Computed values

When ordered In₀.₅Ga₀.₅N (space group R3m) (+2% biaxial strain in the (0001) plane) is calculated with DFT-PBEsol, the computed smallest direct gap is 0.162 eV. Measurements on In0.5Ga0.5N (alloy, wurtzite, P63mc) find a band gap of 1.75 eV (film, 295 K, optical absorption).
We ran WC on Ag1 As1 Ba2 (space group R3m) and found that its computed smallest direct gap is 0.922 eV.
When Au2 Cs1 K2 P2 Rb1 (space group Pm) (+1% biaxial strain in the (001) plane) is calculated with DFT-HSE06, the computed smallest direct gap is 1.515 eV, the energy relative to the unstrained cell is 0.341 meV/atom and the mean in-plane stress, positive in tension is 0.171 GPa.
When K1 Rb1 Sn1 Zn1 (space group P2₁/m) (+1.2% biaxial strain in the (001) plane) is calculated with DFT-r2SCAN, the computed smallest direct gap is 0.730 eV.
We ran DFT-HSE06 on MgCd4S5 (space group I-4m2) and found that its computed smallest direct gap is 2.476 eV.
When M-type LuTaO₄ (space group C2/c) (-1.5% uniaxial strain along [001]) is calculated with DFT-HSE06, the computed smallest direct gap is 5.886 eV.
When zinc-blende BP (-1.6% uniaxial strain along [001]) is calculated with optB88-vdW, the computed smallest direct gap is 3.324 eV. Experiment gives BP (F-43m) a smallest direct gap of 4.25 eV (film, photo- and electroreflectance).
When chalcopyrite CuAlS₂ (space group I4̄2d) (-1.5% biaxial strain in the (110) plane) is calculated with DFT-HSE06, the computed smallest direct gap is 3.091 eV, the energy relative to the unstrained cell is 4.044 meV/atom and the mean in-plane stress, positive in tension is -2.325 GPa. In the lab, unstrained CuAlS2 (chalcopyrite, I-42d) shows a band gap of 3.5 eV (direct).
When Ag1 In1 Se4 Si1 (space group I4̄) is calculated with mBEEF, the computed smallest direct gap is 2.019 eV.
When In2 S3 (space group C2/m) (on the lattice of Sc2S3) is calculated with RS-DDH, the computed smallest direct gap is 1.882 eV. Measurements on unstrained In2 S3 (β, I41/amd) find a smallest direct gap of 2.03 eV (300 K, optical).
We ran DFT-HSE06 on Bi1 Cu2 Li1 S4 (space group I4̄2m) (remark: doubtful) and found that its computed smallest direct gap is 0.251 eV.
When Al1 Cu2 Sc1 Se4 (space group I4̄2m) is calculated with DFT-HSE06, the computed smallest direct gap is 2.432 eV.
We ran DFT-r2SCAN on Cs1 H4 N2 Rb1 (space group Pm) and found that its computed smallest direct gap is 2.506 eV.
When Li3 Na3 Po2 Te1 (space group Imm2) (+0.75% uniaxial strain along [001]) is calculated with PBEsol+D3(BJ), the computed smallest direct gap is 1.946 eV.
When Ga2 Mg3 O6 (space group R3m) (-2.4% biaxial strain in the (0001) plane) is calculated with WC, the computed smallest direct gap is 2.892 eV.
When Au1 Ca2 N1 (space group R3m) (on the lattice of Sr2AuN) is calculated with GW (G0W0 from r2SCAN), the computed smallest direct gap is 1.111 eV.
When Hf2 N3 Na1 (space group P3̄m1) is calculated with evGW0@PBEsol, the computed smallest direct gap is 3.711 eV.
We ran LC-ωPBE on Pd1 Se8 Sr1 V2 (space group P3̄) and found that its computed smallest direct gap is 4.953 eV.
We ran DSH+SOC on YAgOTe (space group R-3m) and found that its computed smallest direct gap is 0.947 eV.
When PS (space group C2/c) (at 4 GPa) is calculated with DFT (LDA), the computed smallest direct gap is 1.128 eV.
When Br2 Mg1 (space group P6₃mc) (on the lattice of MgCl2) is calculated with mTASK, the computed smallest direct gap is 8.418 eV. As measured, unstrained Br2 Mg1 (P-3m1) has a band gap of 8.2 eV.
When B2 Cd1 O6 Pb1 (space group R3̄) (+2.4% biaxial strain in the (10-10) plane) is calculated with DFT-HSE06, the computed smallest direct gap is 3.165 eV.
When ordered Sc₀.₂₅Al₀.₇₅N (space group Amm2) (at 10 GPa) is calculated with DFT-r2SCAN, the computed smallest direct gap is 3.781 eV.
We ran DD-r2SCANH on Al4 As2 In1 P3 (space group R3m) (at 4.5 GPa) and found that its computed smallest direct gap is 3.064 eV.